When Hg2Al3GaTe8 (space group C2) is calculated with PBEsol0, the calculated smallest direct gap is 2.456 eV.

We ran PET-OMAD-S (machine-learned potential) on NbMo (space group Pm-3m) (remark: without LO-TO splitting) and found that its highest zone-center phonon is 246 cm-1.

We ran SG4 on NiPtBi3 (space group P21/m) and found that its density of states within about 0.2 eV of the Fermi level is 0.516 states/eV per atom.

We ran DFT-PBEsol on Lu4AlSiNO8 (space group P21/c) and found that its electron effective mass is 0.40 m_e.

We ran DFT-r2SCAN on Sr2GeO4 (space group P21/c) and found that its electron effective mass is 0.40 m_e.

We ran RPA@r2SCAN on Pt2SeS (space group P4/mmm) and found that its formation energy is 0.02 eV/atom.

When Ge2ZrTiO6 (space group Pm) is calculated with DFT-PBEsol, the formation energy is -2.42 eV/atom.

We ran HSE06+D3 on CO2 (space group Pbcn) and found that its lattice constant a is 4.862 Å, its lattice constant b is 6.425 Å, its lattice constant c is 5.951 Å, its density is 1.573 g/cm³ and its mean distance to the nearest neighbour is 1.162 Å. In experiments on CO2 (cubic, Pa-3), the density is 1.56 g/cm³ (194 K).

When CF4 (space group C2/c) is calculated with vdW-DF2, the volume is 12.4 Å³/atom. In the lab, it shows a volume of 13.32 Å³/atom (diffraction).

When D019 WIr3 (-0.8% (11-20) biaxial strain) is calculated with MACE-MPA-0 (machine-learned potential), the energy relative to the unstrained cell is 4.979 meV/atom and the mean in-plane stress, positive in tension is -6.888 GPa.

When MgRhCo2C (space group P4/mmm) (+0.75% (001) biaxial strain) is calculated with DFT-r2SCAN (remark: doubtful), the volume is 11.8 Å³/atom.

We ran GFN1-xTB (tight binding) on CaGa4O7 (space group C2/c) (ε = +2.4% along [100], all other strain components zero) and found that its energy relative to the unstrained cell is 3.182 meV/atom and its uniaxial stress, positive in tension is 3.167 GPa.

When NiAl2Se4 (space group C2/m) is calculated with DFT-r2SCAN (remark: not the ground state; doubtful), the volume is 19.1 Å³/atom.

We ran PET-OMat-S (machine-learned potential) on Sr2Pd2Al (space group Fdd2) (+1% (001) biaxial strain) and found that its energy relative to the unstrained cell is 1.355 meV/atom and its mean in-plane stress, positive in tension is 0.839 GPa.

We ran TPSS on CdGa7 (space group Fm-3m) and found that its calculated band gap is 0.00 eV.

We ran EAM (force field) on AgPt7 (space group R-3m) and found that its bulk modulus is 233 GPa.